Simulation summary

[PBEsol] ZnGa2O4 [I41/amd], Pd substituting for Ga, 1 in 8 (remark: doubtful: the moment doesn't fit the electron count, so bands are partly filled on this k-mesh): calculated maximum bandgap in the neighbourhood of the Fermi energy = 1.421 eV, calculated HOMO-LUMO gap = 0.000 eV
[EV93] Ti2ZrSiO8 [Cmmm], Si_Zr[0], 48-site supercell: calculated maximum bandgap in the neighbourhood of the Fermi energy = 1.841 eV, calculated HOMO-LUMO gap = 1.841 eV
[r²SCAN+rVV10] SnCa2S4 [Ama2], S_i[0], 28-site supercell: calculated maximum bandgap in the neighbourhood of the Fermi energy = 2.435 eV, calculated HOMO-LUMO gap = 2.435 eV [experimental value: undoped SnCa2S4 (orthorhombic): band gap = 2.32 eV]
[r²SCAN+D4] BaSr3O4 [Pm-3m], P substituting for O (next to 6 Sr), 1 in 16: calculated maximum bandgap in the neighbourhood of the Fermi energy = 2.517 eV, calculated HOMO-LUMO gap = 0.000 eV
[RS-DDH] Ta2ZnN4 [Fd-3m], P_N, 1-in-32 replacement: calculated maximum bandgap in the neighbourhood of the Fermi energy = 1.052 eV, calculated HOMO-LUMO gap = 1.052 eV
[r2SCAN] GaCsH4 [Pnma]: calculated maximum bandgap in the neighbourhood of the Fermi energy = 5.468 eV, calculated HOMO-LUMO gap = 5.468 eV
[HSE06] CdRb2Se2O6 [R-3m]: calculated maximum bandgap in the neighbourhood of the Fermi energy = 5.300 eV, calculated HOMO-LUMO gap = 5.300 eV [experimental value: band gap = 4.75 eV (powder, UV-vis diffuse reflectance)]
[LAK] AlGa4AsSb4 [Cm], V_Ga[0] (site 4 of 4), 30-site supercell: calculated maximum bandgap in the neighbourhood of the Fermi energy = 0.608 eV, calculated HOMO-LUMO gap = 0.000 eV
[HSE06] ordered FrCl0.25Br0.75 [Pm-3m], S_Br, 1-in-12 replacement: calculated maximum bandgap in the neighbourhood of the Fermi energy = 2.221 eV, calculated HOMO-LUMO gap = 1.808 eV, M_tot per cell = 1 μB
[vdW-DF-cx] Cs2TeCl4Br2 [I4/mmm]: calculated maximum bandgap in the neighbourhood of the Fermi energy = 2.266 eV, calculated HOMO-LUMO gap = 2.266 eV
[HSE06+D3(BJ)] Hf3S2SeTe3 [P31m], Se_Te[0], 27-site supercell: calculated maximum bandgap in the neighbourhood of the Fermi energy = 0.456 eV, calculated HOMO-LUMO gap = 0.456 eV
[ωB97X] Zn5CdS5Se [Cm], V_S[0] (site 5 of 5), 36-site supercell: calculated maximum bandgap in the neighbourhood of the Fermi energy = 6.975 eV, calculated HOMO-LUMO gap = 6.975 eV
[HSE06] Cd2Cs2SPo2 [C2/m], S_i[0], 28-site supercell: calculated maximum bandgap in the neighbourhood of the Fermi energy = 1.468 eV, calculated HOMO-LUMO gap = 1.468 eV
[HSE06] HfBa2Se4 [P21/m], Ta_Hf, 1-in-4 replacement: calculated maximum bandgap in the neighbourhood of the Fermi energy = 2.040 eV, calculated HOMO-LUMO gap = 0.829 eV, M_tot per cell = 1 μB, maximum local spin moment = 0.537 μB
[DD-PBE0] Sn2ZrO6 [P-31m], Sn_i[0], 27-site supercell: calculated maximum bandgap in the neighbourhood of the Fermi energy = 1.985 eV, calculated HOMO-LUMO gap = 1.933 eV
[HISS] Mg25Mn2Se27 [I-4m2], middle pair: calculated maximum bandgap in the neighbourhood of the Fermi energy = 3.820 eV, calculated HOMO-LUMO gap = 3.820 eV, M_tot per cell = 10 μB, maximum local spin moment = 4.598 μB
[r2SCAN] PtCs2SSe [Imm2], S_Se[0], 35-site supercell: calculated maximum bandgap in the neighbourhood of the Fermi energy = 1.371 eV, calculated HOMO-LUMO gap = 1.371 eV
[HSE06] ordered In0.25Al0.75As [Pmm2], Si_Al (site 2 of 2), 1-in-12 replacement: calculated maximum bandgap in the neighbourhood of the Fermi energy = 1.653 eV, calculated HOMO-LUMO gap = 0.000 eV
[AM05] ordered CdS0.375Se0.625 [P3m1], V_Se[0] (site 1 of 5), 48-site supercell: calculated maximum bandgap in the neighbourhood of the Fermi energy = 0.840 eV, calculated HOMO-LUMO gap = 0.840 eV
[B3LYP] Hf3PtS8 [C2/m]: calculated maximum bandgap in the neighbourhood of the Fermi energy = 2.268 eV, calculated HOMO-LUMO gap = 2.268 eV
[r2SCAN] Ge2TeS2 [Cc]: calculated maximum bandgap in the neighbourhood of the Fermi energy = 1.668 eV, calculated HOMO-LUMO gap = 1.668 eV
[HSE06+D3(BJ)] SnPt3SeS7 [Cm], Au_Pt (site 3 of 3), 8.33% Au doping: calculated maximum bandgap in the neighbourhood of the Fermi energy = 0.454 eV, calculated HOMO-LUMO gap = 0.454 eV, M_tot per cell = 1 μB, maximum local spin moment = 0.226 μB
[DD-PBE0] RhMgRbCl6 [P312], Br_Cl, 1-in-18 replacement: calculated maximum bandgap in the neighbourhood of the Fermi energy = 5.238 eV, calculated HOMO-LUMO gap = 5.238 eV
[PBEsol] Sb3O4Cl [P2/c], neutral H interstitial, 32-atom cell (remark: doubtful: this method may have relaxed the cell to another structure than the given one): calculated maximum bandgap in the neighbourhood of the Fermi energy = 2.137 eV